TiGaTeSeSCl in P3̄m1, #164 was studied in r2SCAN+D4, where its mean atomic volume equals 25.2 Å³/atom.

SmLa₃Si₄O₅N₆ in P2₁3, #198 was studied in r²SCAN, where its mean atomic volume equals 14.1 Å³/atom.

Cs12HfSiTe2F16 in P4/mmm was studied in r2SCAN+rVV10, where its mean atomic volume equals 25.4 Å³/atom.

BeZnTe₂ in Pna2₁, #33 was studied in HSE06+D3, where its mean atomic volume equals 24.2 Å³/atom.

When InN (P63mc) is measured, the volume is 15.39 Å³/atom (diffraction). Within r²SCAN, InN in F-43m is found to have a mean atomic volume of 15.6 Å³/atom.

Within r²SCAN, Ni2CuZn2Ga in P4/mmm is found to have a mean atomic volume of 12.0 Å³/atom.

Within r2SCAN+rVV10, Bi₄Pb₃Rh₃ in I4/mcm, #140 is found to have a mean atomic volume of 23.4 Å³/atom.

Within r²SCAN, TlCd₂O₅B in C2/m, #12 is found to have a mean atomic volume of 12.8 Å³/atom.

Within r2SCAN+rVV10, RuPdSbTe₃ in P2₁, #4 is found to have a mean atomic volume of 22.9 Å³/atom.

Measurements on Na3ScBr6 (P-31c) find a volume of 29.78 Å³/atom (diffraction). Within r2SCAN+rVV10, Na3ScBr6 in P21/c is found to have a mean atomic volume of 27.1 Å³/atom.

Within r²SCAN, Au₆Ta₅C₄ in P3̄m1, #164 is found to have a mean atomic volume of 14.4 Å³/atom.

Within HSE06, cadmium metatantalate in P3̄1m, #162 is found to have a mean atomic volume of 12.9 Å³/atom.

Within r²SCAN, OsWSi in F4̄3m, #216 is found to have a mean atomic volume of 16.6 Å³/atom.

RhLi₂Na₄Sb₄ in P4/mnc, #128 was studied in r2SCAN+rVV10, where its mean atomic volume equals 22.3 Å³/atom.

GaSiTe in P6₃mc, #186 was studied in r2SCAN+D4, where its mean atomic volume equals 26.8 Å³/atom.

Within r²SCAN, PdGa2S4 in P2/c is found to have a mean atomic volume of 21.0 Å³/atom.

Within r²SCAN, Pb₆Pd₂Ir in I4/mcm, #140 is found to have a mean atomic volume of 23.2 Å³/atom.

BaK₂ in P6₃/mmc, #194 was studied in r2SCAN+rVV10, where its mean atomic volume equals 71.4 Å³/atom.

Within r2SCAN+rVV10, VIn₁₆GdAs₆Se₃₆ in P1, #1 is found to have a mean atomic volume of 27.1 Å³/atom.

Within r²SCAN, Na2Ba2(O2)3 in P21/c is found to have a mean atomic volume of 15.2 Å³/atom.

Within GGA-PBEsol, NiNdGe in I4₁md, #109 is found to have a mean atomic volume of 19.6 Å³/atom.

Tc₃W₂ in P4₂/mnm, #136 was studied in r²SCAN, where its mean atomic volume equals 15.1 Å³/atom.

Within r2SCAN+rVV10, ordered W₁.₅Mo₀.₅S₇ in P3m1, #156 is found to have a mean atomic volume of 19.9 Å³/atom.

Within r²SCAN, Ta₃LiN₄ in P3̄m1, #164 is found to have a mean atomic volume of 10.5 Å³/atom.

Within r²SCAN, Sr2Ga2O5 in Ima2 is found to have a mean atomic volume of 13.2 Å³/atom.

Within r²SCAN, TiHf₈Ge₁₅O₄₈ in P1, #1 (NSP calculation) is found to have a mean atomic volume of 14.1 Å³/atom.

Within r²SCAN, PdAuBe2 in Fm-3m is found to have a mean atomic volume of 11.9 Å³/atom.

Within r²SCAN, RhPd₂Te₃ in Pnma, #62 is found to have a mean atomic volume of 21.2 Å³/atom.

Tc3Al5B in Cmcm was studied in r²SCAN, where its mean atomic volume equals 13.2 Å³/atom.

Experiment gives NbSi2 (P6222) a volume of 14.60 Å³/atom (diffraction). Within r²SCAN, C54 niobium disilicide is found to have a mean atomic volume of 14.7 Å³/atom.

Within GGA-PBEsol, discandium trisulfide in P1̄, #2 is found to have a mean atomic volume of 20.6 Å³/atom.

Within r²SCAN, Ta₂Hf₂N₅ in C2/m, #12 is found to have a mean atomic volume of 11.8 Å³/atom.